amorphous InGaZnO4 of low density (4.75 g/cm³), O atom (bonded to 2 In and 2 Zn; 3.98 Å from the defect) at interstitial H (charge -1; as H on metal; nearest metals In at 1.9 Å, In at 2.1 Å, In at 2.8 Å, In at 2.8 Å and Zn at 2.9 Å)
functional: LAK on r²SCAN geometries
remark: such values missed their lab check; a learned potential made the glass; the structure isn't a minimum in HSE06; usually not the lowest form at this charge
quadrupole coupling C_Q of ¹⁷O: 2.49 MHz

amorphous SiO2 surface with an OH density of 4.1 nm⁻², reaction O-H* + Ru(tmm)(CO)3 → O-Ru(CO)3(tmm·H)* (Ru(tmm)(CO)3 = tricarbonyl(trimethylenemethane)ruthenium) at a full inhibitor layer of 1,3-dimethylimidazol-2-ylidene (bound by IMe + H* → C5H9N2*; 0.7 per nm²), 1.45 nm² supercell, gas pressure 10 Pa
functional: transition-state theory on optB88-vdW//r²SCAN+rVV10
remark: not checked against measurements; one patch of a glass that a learned potential made; the slab has a lower form; with estimated vibrations
Arrhenius activation energy of the reaction from the adsorbed state (250 °C): 1.17 eV
log10 of the rate constant of the reaction from the adsorbed state in s⁻¹ (250 °C): 0.7
log10 of the reverse rate constant in s⁻¹ (250 °C): 3.4
log10 of the forward rate per site in s⁻¹, ignoring the reverse reaction (250 °C): -5.1

hydroxylated m-HfO2(-111) (2.3 terminal OH and 2.3 μ-OH per nm²), band of the O-H stretch of hydrogen-bonded OH bonded to two Hf (the highest in wavenumber of 3 such; one mode per cell) at the reacting site after the step (O)2HfCl2* + H2O → (O)2HfCl(OH)* + HCl (earlier: HfCl4 binds at O-H and loses Cl as HCl, then the grafted group loses Cl as HCl to another O-H), 1.3 nm² per periodic cell
functional: PBEsol
remark: not checked against measurements; the product may have lower forms; rough, from few k-points
infrared intensity (per cell, summed over both in-plane directions): 1200 km/mol

Si etch reaction in which HF2⁻(aq) accompanied by NH4⁺(aq) cleaves the Si-Si bond of the model cluster Si(SiH3)2(OH)-SiH3, 3 extra explicit H2O, [preassociated etchant] = 1 M, associative mechanism
functional: ωB97M-V/C-PCM//B3LYP-D4
remark: this method missed its lab check
Gibbs energy barrier at 25 °C (largest rise from the reactants or any minimum reached first): 89.2 kJ/mol
log10 of the Eyring rate per bond in s⁻¹ (25 °C, 1 mol/L of preassociated etchant): -2.8

bare Ru(0001) surface, Cl atom (bonded to 3 Ru of the surface) of the adsorbed product of the step MoCl5 → MoCl4* + Cl*, 0.99 nm⁻² coverage
functional: PBEsol ΔSCF on r²SCAN+rVV10 geometries
remark: not checked against measurements; the product may have lower forms
core-level Cl 2p3/2 binding-energy shift (relative to Cl bonded to H in gaseous HCl, after adding the adsorbate-free surface's work function): -3.32 eV

slab of Si(110) whose top-layer atoms are each capped with one H, etch step (*Si)(*SiH)2SiH + HCl(g) → (*Si)(*SiH)SiHCl + *SiH2 (HCl breaking the Si-Si chain bond), A_cell = 1.25 nm²
functional: rev-vdW-DF2//r²SCAN+rVV10
remark: r2SCAN+rVV10 missed its lab check on barriers
activation barrier (from the adsorbed state): 1.67 eV
transition-state energy (relative to the separated reactants): 1.52 eV
reverse barrier: 1.39 eV
overall barrier (largest rise from any state to a later one): 1.67 eV

bare TiN(100) slab, bis(tert-butylimido)bis(dimethylamido)molybdenum adsorbed, 1.78 nm² supercell, gas pressure 10 Pa
functional: transition-state theory on optB88-vdW//r²SCAN+rVV10
remark: not checked against measurements
log10 of the equilibrium fractional coverage by the intact molecule, ignoring reactions (250 °C): 0.0

Cu (space group No. 225), Ru_Cu at the ESF on the (111) plane
functional: r²SCAN
remark: this method missed its lab check
change in the fault energy per 1% of sites (estimated for a dilute random solution): 3.3 mJ/m²

Al3Sc (space group No. 221), randomly distributed Al vacancies, Al-site fraction 4%, overall site fraction 2.9/100, no phonons, direction-averaged
functional: PBEsol + Kubo-Greenwood
remark: not checked against measurements
residual resistivity: 29.6 μΩ cm
residual resistivity per defect concentration: 10 μΩ cm per % of sites

one Sr atom on free-standing monolayer h-BN with a single N vacancy
functional: RPBE on r²SCAN+rVV10 geometries
remark: the same calculation in r2SCAN+rVV10 missed its lab check
binding energy (at its deepest site, against the free atom, positive if bound): 0.90 eV
energy relative to the free atom (at the transition state for passing through): 5.01 eV
energy relative to an adatom on the pristine sheet (at its deepest site): -1.04 eV
energy relative to an adatom on the pristine sheet (at the transition state for passing through): 4.88 eV

SeBr + O channel of gas-phase SeOBr dissociation
functional: ωB97M-V//ωB97X-D3(BJ)
remark: not checked against measurements
bond dissociation energy at 0 K: 3.74 eV

Au on Ru(0001) in pseudomorphic registry
functional: RPBE
remark: the same calculation in r2SCAN+rVV10 missed its lab check on wetting; a layer relaxed to another structure in this method
energy per atom to add monolayer 3 from the unstrained bulk metal: 0.13 eV

an O vacancy near the interface of amorphous SiO2 on amorphous InGaZnO4, 6.4 Å into the amorphous InGaZnO4 from interface 1, total charge 0, reaction: the O vacancy + H2 → 2 H on its cations
functional: r²SCAN + harmonic transition-state theory
remark: one path at one site in one model; may include a change elsewhere in the stack; only H's modes are counted, with one too many at the saddle; no tunnelling; not checked against measurements
kinetic isotope effect on the reverse rate, hydrogen over deuterium (at 125 °C): 1.0
kinetic isotope effect on the reverse rate, hydrogen over deuterium (at 400 °C): 1.0

the reaction CH3CH* → CH3* + CH* on Ir(111)
functional: optB88-vdW//rev-vdW-DF2
remark: not checked against measurements
reaction energy (each species adsorbed separately): -0.44 eV

alpha-Al2O3 (space group No. 167), interstitial Rh atom (Rh_i), spin-polarized, total moment 2 μB at charge state +1 and 1 μB at charge state 0
functional: HISS
remark: this method missed its lab check
transition level above valence band (+1/0): 6.48 eV
transition level below conduction band (+1/0): 2.97 eV

amorphous In-Ga-Zn oxide (In:Ga:Zn = 1:2:1), O atom (bonded to 1 In and 2 Ga; 2.85 Å from the defect) at interstitial H (charge -1; as H on metal; nearest metals Zn at 1.8 Å, In at 1.9 Å, Zn at 2.8 Å, Ga at 3.0 Å and Zn at 3.2 Å)
functional: LAK on r²SCAN geometries
remark: such values missed their lab check; a learned potential made the glass; usually not the lowest form at this charge; includes a lasting rearrangement of the glass
quadrupole coupling C_Q of ¹⁷O: 4.92 MHz

anti-post-perovskite V3PN
functional: PBEsol
remark: not checked against measurements; the phonons aren't converged
electron-phonon coupling constant λ: 1.30
transport electron-phonon coupling constant λ_tr (along a): 1.27
transport electron-phonon coupling constant λ_tr (along b): 1.06
transport electron-phonon coupling constant λ_tr (along c): 1.19
logarithmic average phonon energy ω_log: 14.6 meV
observed: electron–phonon coupling constant 0.55 (polycrystal, by McMillan's formula, McMillan formula from Tc and Debye temperature)

RhAl (space group Pm-3m), F trapped at a vacancy of Al, F next to 8 Rh and 6 Al
functional: r²SCAN
remark: rough, from a coarse k-mesh
relaxation volume: -1.9 Å³

Mo(110), with half a layer of O in threefold hollows (2×1), surface Mo atom (bonded to 2 O and 10 Mo, and to C of the adsorbate; 0.9 Å below the adsorbate-free surface's top heavy atom) beside intact adsorbed hexafluoroacetylacetone (enol), coverage 0.89 per nm²
functional: r²SCAN on r²SCAN+rVV10 geometries
remark: at best metastable, as a reacted form is lower
Bader charge of Mo (ground state): 0.80 e
Bader charge of Mo (with the core hole, counting its charge): 0.33 e

amorphous gallium zinc oxide with an atomic Ga:Zn ratio of 2:1, Ga atom (neighbours O at 1.83, 1.83, 1.87 and 1.87 Å; nearest metal Ga at 2.94 Å; 2.49 Å from the defect) at an O vacancy holding two H (charge +1; as two H on metals; the missing O was bonded to 2 Ga and 2 Zn; nearest metals Ga at 2.2 Å, Zn at 2.4 Å, Ga at 2.4 Å, Zn at 2.6 Å and Ga at 3.6 Å)
functional: r²SCAN
remark: a learned potential made the glass; this form is never the stable one in HSE06
net s spin on the atom (in its PAW sphere): -0.002 electrons
net p spin on the atom (in its PAW sphere): -0.003 electrons
net d spin on the atom (in its PAW sphere): -0.001 electrons